First-principles data

DFT (PBEsol) predicts that SnInPt<sub>6</sub> [P4/mmm] has a formation energy of -0.40 eV per atom. HSE06 hybrid DFT gives NbGaBa<sub>2</sub>N<sub>4</sub> [C2/c] a calculated band gap of 2.56 eV. r2SCAN meta-GGA predicts that Au has a volume of 17.5 Å³ per atom. Experiment gives it a volume of 16.88 Å³/atom (293 K, diffraction). r2SCAN meta-GGA predicts that ordered Ge<sub>0.5</sub>Si<sub>3.5</sub>As<sub>3</sub> [C2/m] has a magnetic moment of 0.00 μB per atom. phonons at Γ and the response to a field (r²SCAN) gives GaInO<sub>3</sub> II (temperature: 300, bands: hse06, carriers: electrons, doping: 19) a static permittivity, as AMSET was given it of 11.8 and a polar phonon's effective energy of 70 meV. phonons alone in PBEsol, with the spins held in order, at 300 K predicts that PdFe [P4/nmm] (remark: relaxed again to a c axis 9% longer than its try's) has a phonon-limited mean free path of electrons at 300 K of 54.3 nm and a phonon-limited resistivity at 300 K of 3.26 μΩ cm. In experiments on PdFe (P4/mmm), the resistivity is 18 μΩ cm (film, 31 nm, in the basal plane, 270 K, four-probe dc). HSEsol gives Al2Ti2GeO9 [C2/c] a magnetic moment of 0.00 μB per atom. r²SCAN+rVV10 gives AlNaTe<sub>3</sub> [Pnma] a bulk modulus of 23 GPa. r2SCAN meta-GGA gives Ca<sub>3</sub>SbBO<sub>3</sub> [P6<sub>3</sub>/mmc] a density of 3.43 g/cm³, an energy above competing phases of -42 meV/atom and a cohesive energy of 5.54 eV/atom. r²SCAN+rVV10 gives InAsS [P21/m] a shear modulus of 32 GPa and a Young's modulus of 82 GPa. HSE06, on the structure from r²SCAN+U predicts that NiBaRa<sub>2</sub>O<sub>4</sub> [P4/nmm] has an electronic permittivity of 3.99. Boltzmann equation in PET-MAD, on a structure that the potential relaxed and DFT didn't gives Bi<sub>2</sub>CaTe<sub>4</sub> [R-3m] (temperature: 300) a share of the lattice thermal conductivity that is tunnelling between modes at 300 K by the Boltzmann equation in a learned potential of 6.63 %, a share of the heat-carrying phonons' scattering that is by four-phonon collisions at 300 K by the Boltzmann equation in a learned potential of 8.2 %, a free path beyond which half of the heat is carried at 300 K by the Boltzmann equation in a learned potential of 26.7 nm, a lattice thermal conductivity along a at 300 K by the Boltzmann equation in a learned potential of 2.45 W/(m K), a lattice thermal conductivity along b at 300 K by the Boltzmann equation in a learned potential of 2.45 W/(m K) and a lattice thermal conductivity along c at 300 K by the Boltzmann equation in a learned potential of 0.63 W/(m K). Boltzmann equation in PET-MAD, on a structure that the potential relaxed and DFT didn't gives Be<sub>2</sub>Si<sub>5</sub>S<sub>12</sub> [P-42m] (temperature: 300) a mean lattice thermal conductivity at 300 K by the Boltzmann equation in a learned potential of 6.34 W/(m K), a lattice thermal conductivity in its best direction at 300 K by the Boltzmann equation in a learned potential of 10.73 W/(m K), a lattice thermal conductivity in its worst direction at 300 K by the Boltzmann equation in a learned potential of 4.14 W/(m K), a ratio of the best direction's lattice thermal conductivity to the worst's at 300 K by the Boltzmann equation in a learned potential of 2.59, a mean lattice thermal conductivity with one isotope of each element at 300 K by the Boltzmann equation in a learned potential of 6.45 W/(m K) and a mean width of the phonons, as a share of their frequency, at 300 K by the Boltzmann equation in a learned potential of 1.00 %. r²SCAN+rVV10 gives Sc<sub>3</sub>Sb<sub>2</sub>Te [Immm] a volume of 25.2 Å³ per atom. r2SCAN meta-GGA predicts that TcIrMg<sub>2</sub>O<sub>6</sub> [P-1] has a bulk modulus of 171 GPa. r2SCAN meta-GGA predicts that MgB<sub>2</sub>N<sub>2</sub> [R-3m] has a calculated band gap of 2.36 eV.